Simulation summary

We ran WC on gallium(III) phosphate [I-4] and found that its atomic volume is 14.1 A^3/atom. Measurements on GaPO4 (P3121) find a volume of 12.60 Å³/atom (173 K, diffraction).